GGA-PBEsol run on wurtzite InAs [P63mc] finished: mean atomic volume = 28.2 Å3/atom; vs measured: InAs (F-43m): volume = 27.79 Å³/atom (diffraction)
TPSS run on tetragonal lead titanate [P4mm], -3.6% equibiaxial strain in (001) finished: total energy per atom referenced to zero strain = 15.59 meV/atom, mean in-plane stress σ∥ (positive = tensile) = -4.288 GPa
SCAN run on WC-type molybdenum mononitride finished: mean atomic volume = 10.1 Å3/atom; vs measured: MoN (P63mc): volume = 10.01 Å³/atom (diffraction)
r²SCAN run on GeSi2C2Sn [P3m1], -0.8% axial strain in the [11-20] direction finished: D(E) averaged from about 0.4 eV below to about 0.4 eV above EF = 0.097 states/eV per atom, total energy per atom referenced to zero strain = 0.589 meV/atom, longitudinal stress in uniaxial tension (+) or compression (−) = -1.522 GPa
PET-OMAD-S (machine-learned potential) run on TaSi7C8 [P3m1] finished: polycrystalline shear modulus in the Voigt-Reuss-Hill approximation = 124.9 GPa, isotropic Young's modulus in the Voigt–Reuss–Hill (VRH) scheme = 312.8 GPa, C11 = 434.0 GPa, C12 = 104.9 GPa, C13 = 81.72 GPa, C33 = 487.5 GPa
GGA-PBE run on AgNiSn2 [P-3m1] finished: formation energy from the elements = -0.11 eV per atom
PET-MAD-S 1.6 (machine-learned potential) run on antifluorite silver telluride finished: mean atomic volume = 25.2 Å3/atom; vs measured: Ag2Te (P21/c): volume = 22.61 Å³/atom (diffraction)
PBE+U run on orthorhombic perovskite scandium chromite finished: largest atomic spin magnetic moment = 2.910 μ_B; vs measured: ordered moment = 2.7 μB (for Cr, at 1.5 K, by neutron diffraction, on a powder)